Computed values

[r2SCAN+U] Co5PtAu6O12 [P-31m, No. 162]: volume = 12.3 Å³ per atom
[HSE06] Al2TeSe2 [Cc, No. 9]: calculated least direct gap = 1.94 eV, calculated band gap with spin-orbit coupling = 1.84 eV
[PBEsol ΔSCF, scaled to measurement] Gd6O(CO3)6(OH)4 [P3]: estimated energy of Ce³⁺'s lowest 4f-5d absorption = 3.68 eV
[r2SCAN] LaY3Hf2Ta2N10 [Pm, No. 6]: shear modulus = 109 GPa, Young's modulus = 272 GPa
[the study of adsorption in HSE06 (starting from r2SCAN's structures)] (0001) CaZr8Mo4Sn3B20 surface [P-3m1, No. 164]: adsorption energy of H by HSE06 = 0.57 eV, adsorption energy of CO by HSE06 = -0.42 eV, adsorption energy of H less that of CO by HSE06 = 0.99 eV
[HSE06 with spin-orbit coupling where it matters, at 300 K] clinopyroxene magnesium metagermanate: density-of-states mass of the electrons in HSE06 = 0.38 mₑ
[r2SCAN] NaY2S3 [C2/m, No. 12]: magnetic moment = 0.00 μB per atom
[r2SCAN] δ-gallium(III) oxide: calculated band gap = 3.26 eV; vs experiment: Ga2O3 (monoclinic, C2/m): band gap 4.9 eV
[band alignment in G0W0 (on r2SCAN's bands)] (001) TlTc2O8 surface [P-1, No. 2]: ionisation energy by G0W0 at the most stable face = 9.51 eV, electron affinity by G0W0 = 5.68 eV
[r2SCAN] TiBe3 [P63/mmc, No. 194]: volume = 10.3 Å³ per atom
[r2SCAN] SrNdGaO4 [P4/nmm, No. 129]: volume = 13.8 Å³ per atom
[HSE06] Sr6HfO8 [Fm-3m]: calculated band gap = 5.12 eV
[r2SCAN] Ta2NbW6Os [P4/mmm, No. 123], neutral W vacancy defect: change of the net moment by a vacancy = 0.00 μB
[r2SCAN] (211) PtCd4 surface [Im-3m, No. 229]: adsorption energy of whole H2O in r2SCAN = -0.43 eV
[r2SCAN+rVV10] IrIn16Sb16 [I-43m, No. 217]: formation energy = -0.09 eV per atom
[r2SCAN+rVV10] BaScSi [P4/nmm, No. 129]: formation energy = -0.58 eV per atom
[r2SCAN+rVV10] Sc3Ru4Bi [Im-3m, No. 229]: bulk modulus = 172 GPa
[PBEsol] Th3As2Se [Immm, No. 71]: shear modulus = 42 GPa, Young's modulus = 112 GPa
[HSE06] Be2SiC2 [P-4m2, No. 115]: calculated band gap = 1.54 eV
[r2SCAN] Ni7Si [P4332, No. 212]: root-mean-square Fermi velocity = 2.23 10⁵ m/s, plasma frequency along a = 3.76 eV, plasma frequency along b = 3.76 eV, plasma frequency along c = 3.76 eV
[r2SCAN+U, scaled to measurement] Cs3ZnCl5 [I4/mcm, No. 140]: energy of Mn²⁺'s emission from r2SCAN+U = 2.31 eV
[r2SCAN] (141) Cr5B4 surface [Immm, No. 71]: surface energy = 2.76 J/m²
[r2SCAN] (110) Mn2Os3Si surface [Immm, No. 71]: work function = 4.63 eV
[r2SCAN+rVV10] Cs8Mg3Cd9Te4S12 [Pc], (10-2) surface: surface energy = 0.47 J/m²
[r2SCAN] Sc5Hf5C2N8 [Cmmm, No. 65]: volume = 11.7 Å³ per atom
[r2SCAN] ScMnP [P-62m, No. 189]: volume = 15.4 Å³ per atom
[r2SCAN] NaInB2N2 [P63/mmc, No. 194]: magnetic moment = 0.00 μB per atom
[HSE06] Cu6TeS2 [Fd-3m]: calculated least direct gap = 0.79 eV
[QSGW] RbTaTeO6 [Imma, No. 74]: least direct gap by QSGW = 6.32 eV
[r2SCAN] CsTaTeO6 [P4122]: calculated band gap = 2.70 eV
[G0W0 from r2SCAN] InNbF8 [P1, No. 1]: calculated band gap by G0W0 = 8.57 eV
[r2SCAN] (131) Hf2ZrO6 surface [Pca21, No. 29]: surface energy = 1.43 J/m²